Calculated properties

- GaIn6Te6Se (space group Cm), neutral V_Te (site 4 of 6), 42-atom cell: PBEsol mean outward shift of the defect site's first shell of neighbours -0.529 Å, largest shift of a host atom 1.314 Å
- MoPAs (space group Cmc21), (010) surface, 5.7 Å film: PBEsol surface energy 1.21 J/m²
- AuAsTe (space group C2/m), (100) surface, 17.7 Å film: PBEsol (remark: doubtful) density of states within about 0.2 eV of the Fermi level 0.364 states/eV per atom
- Ag2CdSnTe4 (space group I-42m): HSE06 calculated widest gap near the Fermi level 0.586 eV, calculated gap between filled and empty levels 0.586 eV
- Ca8PdAu5 (space group I-4), neutral H interstitial, 28-atom cell: MS-B86bl density of states within about 0.4 eV of the Fermi level 0.484 states/eV per atom
- Fe3Ge (space group Pm-3m): MACE-MPA-0 (machine-learned potential) volume 12.2 Å³ per atom [experiment: Fe3Ge (P63/mmc): volume = 12.21 Å³/atom (diffraction)]
- YPdAs (space group P4/nmm), Sb substituting for As, 1 in 8: r²SCAN+SOC density of states within about 0.4 eV of the Fermi level 0.117 states/eV per atom
- Ca2Pd3Bi intermetallic (space group R-3m), Sr_Ca, 12.5% Sr: r2SCAN density of states within about 0.4 eV of the Fermi level 0.440 states/eV per atom
- WIr3 intermetallic (space group Pmmn): r2SCAN lattice constant a 4.365 Å, lattice constant b 5.522 Å, lattice constant c 4.807 Å, density 21.80 g/cm³, mean distance to the nearest neighbour 2.692 Å, shortest distance between two atoms 2.685 Å
- BeZn3S4 (space group I-42m): PBEsol hole mass (harmonic mean over directions) 0.419 m_e, shear modulus (Hill average) 40.66 GPa, Young's modulus (Hill average) 104.9 GPa, elastic constant C11 118.3 GPa, elastic constant C12 65.76 GPa
- Ga2AlB2As5 (space group Cm), (010) surface, 3.7 Å film: LDA (remark: doubtful: it includes the strain energy of another functional's geometry) surface energy 0.73 J/m²
- MnGaSn intermetallic (space group I4/mmm): r2SCAN (remark: doubtful) shear modulus (Hill average) 37.74 GPa, Young's modulus (Hill average) 93.79 GPa, elastic constant C11 102.7 GPa, elastic constant C12 18.14 GPa, elastic constant C13 43.89 GPa, elastic constant C33 152.3 GPa